Calculated properties

crystal	symmetry	system	theory	remark	result	measured
ordered Sn₀.₂Si₀.₈	Cm	-0.5% biaxial strain in the (010) plane	MACE-MPA-0 (machine-learned potential)	-	cell volume per atom 23.0 A^3/atom	-
MnPdPtNi	Pmmm	-	PBE	doubtful	magnetic moment per atom 1.19 μB/atom	-
CuCrO₂	C2/m	+2.4% uniaxial strain along [001]	PET-OMat-S (machine-learned potential)	-	cell volume per atom 11.5 A^3/atom	unstrained CuCrO2 (R-3m): volume 10.91 Å³/atom (diffraction)
Ta₂N₂PBr	Pc	-	PET-OMAD-S (machine-learned potential)	-	enthalpy of formation -0.72 eV/atom	-
Pt	-	-	PBE	-	second-order elastic constant C44 66.58 GPa	C44 76.5 GPa (single crystal, 300 K)
ordered In₀.₅Ga₀.₅Se	P3m1	+0.75% biaxial strain in the (0001) plane	r²SCAN+D3(BJ)	-	orientationally averaged effective hole mass (harmonic average) 0.273 m_0; elastic strain energy 0.802 meV atom⁻¹; half-trace of the in-plane stress tensor (compression negative) 0.738 GPa	-
La4Cr2Os4O19	I222	-	PBE+U	-	calculated gap between occupied and unoccupied bands at the sampled k-points (may overestimate the band gap, reported as 0 below 0.1 eV) 0.00 eV	-
MnAs₂O₆	P3̄1m	-1.6% uniaxial strain along [11-20]	PBE	-	cell length c 4.756 Å; theoretical density 5.133 g/cm³; average nearest-neighbor distance 1.896 Å; shortest bond length from As to its first coordination sphere 1.854 Å; longest As–X distance (X = first-shell neighbor) 1.870 Å; mean transverse normal strain 0.507 %	unstrained MnAs2O6 (P-31m): a = 4.796, c = 4.692 Å (neutron powder diffraction)
Na₂MgSe₂	Ibam	-	LDA	-	calculated smallest direct gap 1.921 eV	-
SnMoTe₄	P2₁/m	at 3 GPa	PBE+D3(BJ)	-	longest Sn–X distance (X = first-shell neighbor) 2.990 Å; relative change in volume ΔV/V0 -5.679 %	-
graphite (C)	P63/mmc	-	GFN1-xTB (tight binding)	-	K0 180 GPa	bulk modulus 34 GPa (graphite)
CsLuZr₂O₆	Amm2	at 1.5 GPa	r²SCAN	-	electron effective mass m* 1.19 m_0	-